| crystal | space group | system | lab value | method | remark | result |
|---|---|---|---|---|---|---|
| monoclinic hafnium titanium oxide HfTiO4(001) | P2/c | 10.2 Å thick film | - | PBE | - | EA 3.95 eV |
| MgIn3 | Pm-3m | Zn substituting for Mg, 1 in 8 | - | PBE | - | ΔE_sub 0.50 eV |
| Au | - | (111)-cut slab, thickness ~12 Å, Al replacing the outermost Au atoms | - | r²SCAN | - | computed energy band gap 0.00 eV |
| orthorhombic intermetallic Fe2CoNi | Imm2 | - | - | PBE | - | DOS within ~0.2 eV of EF 1.001 states/eV per atom; mean magnitude of the group velocity on the Fermi surface 2.516 10⁵ m/s; degree of spin polarisation around EF -53.74 %; max. atomic spin moment ms 2.472 μB |
| orthorhombic GeSi3O8 | Cmmm | neutral vacancy on the Si sublattice (site 1 of 2), 24-atom supercell | - | LDA | doubtful: the moment doesn't fit the electron count, so bands are partly filled on this k-mesh | computed width of the largest electronic gap close to EF 3.103 eV; computed ε(lowest unoccupied) − ε(highest occupied) 0.000 eV |
| tetragonal LaOI | P4/nmm | atomically thin sheet, 1 monolayer | - | optB86b-vdW | - | EA 3.28 eV |
| 3R-WSe2 | R3m | - | WSe2 (P63/mmc): volume = 20.26 Å³/atom (diffraction) | rev-vdW-DF2 | - | volume per atom 21.1 Å³ per atom |
| monoclinic CaCd2C3N6 | C2/m | - | - | MACE-MPA-0 (machine-learned potential) | - | bulk elastic modulus 81 GPa |
| intermetallic Li2AgPb | - | (110)-cut slab, thickness ~9 Å, Sb replacing the outermost Pb atoms | - | PBEsol | doubtful | workfunction 3.94 eV |
| LiPF6 | R-3 | As substituting for P, under +3% of biaxial strain in the (0001) plane (on the ordered crystal's own axes), 1 in 4 | - | LDA | doubtful: it includes the strain energy of another functional's geometry | ΔE_sub 3.26 eV |
| rhombohedral Li2GeWO6 | R-3 | - | - | PBE | - | minimum optical phonon frequency ω_min at the Γ point (imaginary modes negative) -66.31 cm^-1; average ε∞ 5.373; orientationally averaged refractive index in the long-wavelength limit 2.318; Δn (ne − no) 0.105 |
| CdH2O2 | - | substitutional F impurity at the O site in a sheet, 1/14 substitution | - | HSE06+D3(BJ) | - | computed width of the largest electronic gap close to EF 3.561 eV; computed ε(lowest unoccupied) − ε(highest occupied) 0.000 eV |